{"formula": "tetragonal PbF4", "sg": "I4/mmm", "case": "at 2 GPa", "xc": "r²SCAN+D3(BJ)", "remark": "doubtful", "hole mass (harmonic mean over directions) [m_e]": 3.390}
{"formula": "hcp Pt", "sg": "P63/mmc", "xc": "PET-OMat-S (machine-learned potential)", "shear modulus (Hill average) [GPa]": 29.17, "Young's modulus (Hill average) [GPa]": 84.21, "elastic constant C11 [GPa]": 285.2, "elastic constant C12 [GPa]": 237.8, "elastic constant C13 [GPa]": 212.8, "elastic constant C33 [GPa]": 329.0, "experiment": "Pt (Fm-3m): shear modulus = 63 GPa, Young's modulus = 168 GPa (293 K)"}
{"formula": "rhombohedral InGaO3", "sg": "R32", "case": "-1.5% equibiaxial strain in (11-20)", "xc": "optB88-vdW", "calculated smallest direct gap [eV]": 1.620, "experiment": "unstrained InGaO3 (β-Ga2O3 type, C2/m): band gap = 3.3 eV (approximate)"}
{"formula": "trigonal W2Mo2S3Se5", "sg": "P3m1", "xc": "SCAN", "calculated smallest direct gap [eV]": 0.993}
{"formula": "monoclinic NbVO5", "sg": "Cm", "case": "-2.4% equibiaxial strain in (001)", "xc": "GGA-PBEsol", "longest distance from Nb to its first shell of neighbours [Å]": 2.331, "strain normal to the (001) plane [%]": 2.886}
{"formula": "cubic SrSnO3", "sg": "Pm-3m", "xc": "DFT-LDA", "volume [Å³ per atom]": 13, "experiment": "SrSnO3 (Pnma): volume = 13.13 Å³/atom (diffraction)"}
{"formula": "hexagonal TaTiN2", "sg": "P-6", "xc": "PET-OMat-S (machine-learned potential)", "formation energy [eV per atom]": -1.4}
{"formula": "orthorhombic SrHgAsBr", "sg": "Pmm2", "xc": "GGA-PBEsol", "lowest optical phonon at the zone centre (negative if imaginary) [cm⁻¹]": 42.24}
{"formula": "rhombohedral V2PdNiSi2", "sg": "R3m", "xc": "PET-OMat-S (machine-learned potential)", "formation energy [eV per atom]": 0.0}
{"formula": "monoclinic CoPdTe4", "sg": "P2/m", "xc": "DFT-LDA", "lattice constant a [Å]": 5.138, "lattice constant b [Å]": 3.836, "lattice constant c [Å]": 6.779, "density [g/cm³]": 8.401, "mean distance to the nearest neighbour [Å]": 2.532, "β of the conventional cell [°]": 90.94}
{"formula": "monoclinic FePtGeSi", "sg": "P2_1", "xc": "GGA-PBE", "remark": "doubtful", "lattice constant a [Å]": 4.725, "lattice constant b [Å]": 4.638, "lattice constant c [Å]": 5.172, "density [g/cm³]": 10.31, "mean distance to the nearest neighbour [Å]": 2.344, "β of the conventional cell [°]": 91.23}
{"formula": "monoclinic ordered Sc0.75Ga0.25N", "sg": "C2/c", "xc": "PET-OMat-S (machine-learned potential)", "energy relative to the Pmmm order [meV/atom]": -2.112}